Simulation summary

Within optB88-vdW, Ta₄Pt₅Pd (space group P4/mmm) is found to have an electronic DOS in a window of about ±0.2 eV centered on the Fermi energy of 0.627 states/eV per atom. Ta₅C₃As₂ (space group R-3m) was studied in optB88-vdW, where its electronic DOS in a window of about ±0.2 eV centered on the Fermi energy equals 0.413 states/eV per atom. Within r2SCAN meta-GGA, Ti6IrBi (space group Pm-3) (at 1.5 GPa) is found to have an electronic DOS in a window of about ±0.2 eV centered on the Fermi energy of 0.996 states/eV per atom. IrPtNi2Al4 (space group I4mm) (+3% uniaxial strain along [110]) was studied in r2SCAN meta-GGA, where its electronic DOS in a window of about ±0.2 eV centered on the Fermi energy equals 0.454 states/eV per atom, its strain energy equals 2.323 meV/atom and its uniaxial stress (+ tensile, − compressive) equals 1.426 GPa. Al₂Ga₂N₃As (space group P3m1) (-3.6% uniaxial strain along [0001]) was studied in DFT-LDA, where its electronic DOS in a window of about ±0.2 eV centered on the Fermi energy equals 0.083 states/eV per atom. TmMn2Ge2 (space group I4/mmm) (-3% biaxial strain in the (110) plane) was studied in rMS-RPBEl, where its electronic DOS in a window of about ±0.2 eV centered on the Fermi energy equals 1.232 states/eV per atom, its spin polarization near the Fermi level equals -72.79 % and its max. atomic spin moment ms equals 2.261 Bohr magnetons. Measurements on unstrained TmMn2Ge2 (I4/mmm) find an ordered moment of 6.63 μB (polycrystal, for Tm, 2 K, neutron powder diffraction). YScCSe (space group P6₃mc) was studied in r²SCAN+rVV10+SOC, where its electronic DOS in a window of about ±0.2 eV centered on the Fermi energy equals 0.035 states/eV per atom. Within HSE06 hybrid DFT, NbCr₃C₄ (space group Fmm2) is found to have an electronic DOS in a window of about ±0.2 eV centered on the Fermi energy of 0.220 states/eV per atom. Within HSE06 hybrid DFT, Mo₃Nb₇ (space group C2/m) (on the lattice of Ta3Nb7) is found to have an electronic DOS in a window of about ±0.2 eV centered on the Fermi energy of 0.882 states/eV per atom. Within DFT (PBEsol), ScAl₂ (space group Fd-3m) (on the lattice of TmAl2) (remark: doubtful) is found to have an electronic DOS in a window of about ±0.2 eV centered on the Fermi energy of 0.659 states/eV per atom. Within HSE06 hybrid DFT, WIrNi₂ (space group I4/mmm) (remark: doubtful: the average over energy may be far from the value at the Fermi level itself, and can even change the other way) is found to have an electronic DOS in a window of about ±0.2 eV centered on the Fermi energy of 0.556 states/eV per atom. CaPt6B2 (space group P6/mmm) (at 1.5 GPa) was studied in DFT (PBEsol), where its electronic DOS in a window of about ±0.2 eV centered on the Fermi energy equals 0.298 states/eV per atom. Within HSE06+D3(BJ), InNbS3 (space group P21/m) is found to have an electronic DOS in a window of about ±0.2 eV centered on the Fermi energy of 0.139 states/eV per atom. Within r²SCAN+D3(BJ), FeCoSe (space group P-3m1) is found to have an electronic DOS in a window of about ±0.2 eV centered on the Fermi energy of 0.414 states/eV per atom, a spin polarization near the Fermi level of -74.69 % and a max. atomic spin moment ms of 2.973 Bohr magnetons. Within DFT (PBEsol), Al₅MoRh₄ (space group P4/mmm) (on the lattice of Ti5MoRh4) is found to have an electronic DOS in a window of about ±0.2 eV centered on the Fermi energy of 0.618 states/eV per atom, a spin polarization near the Fermi level of 2.44 %, an elastic constant C11 of 137.3 GPa, an elastic constant C12 of 161.8 GPa, an elastic constant C13 of 101.9 GPa and an elastic constant C33 of 250.7 GPa. HfTi5Ga2O2 (space group Amm2) was studied in LAK, where its electronic DOS in a window of about ±0.2 eV centered on the Fermi energy equals 0.586 states/eV per atom. Within OFR2, AgSn₂Bi (space group P2₁/m) is found to have an electronic DOS in a window of about ±0.2 eV centered on the Fermi energy of 0.451 states/eV per atom. La3RhZn3Sn2 (space group P-62m) was studied in mBEEF, where its electronic DOS in a window of about ±0.2 eV centered on the Fermi energy equals 0.376 states/eV per atom. MnFe₃Te₄ (space group P-42m) was studied in AM05, where its electronic DOS in a window of about ±0.2 eV centered on the Fermi energy equals 1.211 states/eV per atom, its spin polarization near the Fermi level equals 33.24 % and its max. atomic spin moment ms equals 2.941 Bohr magnetons. Al₂O (space group I4₁/amd) was studied in DFT-LDA, where its electronic DOS in a window of about ±0.2 eV centered on the Fermi energy equals 0.046 states/eV per atom. Y₃PdIn₅ (space group P-62m) was studied in DFT-LDA, where its electronic DOS in a window of about ±0.2 eV centered on the Fermi energy equals 0.313 states/eV per atom. Ta2MoOs (space group Fm-3m) was studied in MN15-L, where its electronic DOS in a window of about ±0.2 eV centered on the Fermi energy equals 0.266 states/eV per atom and its average band velocity magnitude at EF equals 5.118 10⁵ m/s. GeSeTe (space group Immm) (at 3 GPa) was studied in r²SCAN+D3(BJ)-ATM, where its electronic DOS in a window of about ±0.2 eV centered on the Fermi energy equals 0.198 states/eV per atom. WPtS2Se2 (space group Cm) was studied in BEEF-vdW, where its electronic DOS in a window of about ±0.2 eV centered on the Fermi energy equals 0.514 states/eV per atom. Within DFT (PBEsol), Cu₃Co₅ (space group Pmm2) (on the lattice of Rh3Co5) is found to have an electronic DOS in a window of about ±0.2 eV centered on the Fermi energy of 0.980 states/eV per atom, a spin polarization near the Fermi level of -66.18 % and a max. atomic spin moment ms of 1.696 Bohr magnetons. Within DFT (PBEsol), Mn₂Fe₂Pd₃ (space group Imm2) (remark: doubtful) is found to have an electronic DOS in a window of about ±0.2 eV centered on the Fermi energy of 0.956 states/eV per atom, a spin polarization near the Fermi level of 8.57 % and a max. atomic spin moment ms of 2.518 Bohr magnetons. Ru6BSi2 (space group P-62m) was studied in HSEsol, where its electronic DOS in a window of about ±0.2 eV centered on the Fermi energy equals 0.481 states/eV per atom. AgCuCl₆ (space group R-3) (at 3 GPa) was studied in DFT-LDA, where its electronic DOS in a window of about ±0.2 eV centered on the Fermi energy equals 1.035 states/eV per atom. Within PBEsol+SOC, Fe₃Cu₂Co₂ (space group C2/m) is found to have an electronic DOS in a window of about ±0.2 eV centered on the Fermi energy of 0.844 states/eV per atom, a max. atomic spin moment ms of 2.430 Bohr magnetons and a largest absolute orbital contribution to an atom's magnetic moment of 0.081 Bohr magnetons. YCu₂AlGa (space group I4mm) was studied in DFT (PBEsol), where its electronic DOS in a window of about ±0.2 eV centered on the Fermi energy equals 0.518 states/eV per atom. Within BEEF-vdW, Y₂Pt₂In (space group Immm) is found to have an electronic DOS in a window of about ±0.2 eV centered on the Fermi energy of 0.618 states/eV per atom. Within r²SCAN-L, Cd₃In (space group Pm-3m) (+1.6% biaxial strain in the (001) plane) is found to have an electronic DOS in a window of about ±0.2 eV centered on the Fermi energy of 0.371 states/eV per atom, an average band velocity magnitude at EF of 13.33 10⁵ m/s and a ⟨σ∥⟩ (tension positive) of 1.202 GPa.